First-principles data

trigonal N4 Si1 Zn4 in #157 by r²SCAN => net magnetization 0.00 Bohr magnetons per atom
SnRu2Se4 in C2/m by r2SCAN+rVV10 => net magnetization 0.00 Bohr magnetons per atom
orthorhombic O7 W2 Y2 in #74 by r2SCAN+U => formation energy -2.93 eV atom⁻¹
triclinic Cu2 O5 Ti1 in #1 by r²SCAN => mean atomic volume 11.2 Å³ per atom
tetragonal Cu2 Fe1 Ga1 S4 in #121 by HSE06 => calculated Eg 1.35 eV
rhombohedral C5 Hf4 Nb1 in #166 by r²SCAN => formation energy -1.00 eV atom⁻¹
BaNi2TiO6 in P1 by r2SCAN+U => mass density 5.71 g/cm3, decomposition energy (negative if stable) 50 meV/atom
cubic Bi2 Se3 in #227 by r2SCAN+D4 => mean atomic volume 38.0 Å³ per atom [observed: Bi2 Se3 (R-3m): volume 28.38 Å³/atom (diffraction)]
NiCoO3 in Fddd by r2SCAN+U => calculated smallest direct gap 1.16 eV
rhombohedral O3 Tc1 V1 in #161 by r²SCAN => G 75 GPa, Young's modulus E 201 GPa
triclinic As5 Ga1 Sn3 in #1 by r2SCAN+rVV10 => formation energy -0.13 eV atom⁻¹
orthorhombic NiGe in Pnma by r²SCAN => formation energy -0.27 eV atom⁻¹
hexagonal La3 Lu1 O6 in #187 by r²SCAN => mass density 6.50 g/cm3, decomposition energy (negative if stable) 178 meV/atom, cohesive energy per atom 6.87 eV atom⁻¹
PdHfO4 in P2/c by r²SCAN => mean atomic volume 11.4 Å³ per atom
orthorhombic Ge1 Li4 S4 in #62 by r2SCANh => calculated Eg 3.64 eV [observed: band gap 4.13 eV (orthorhombic)]
trigonal Bi2 In1 Li4 Tl1 in #164 by r2SCAN+rVV10 => formation energy -0.37 eV atom⁻¹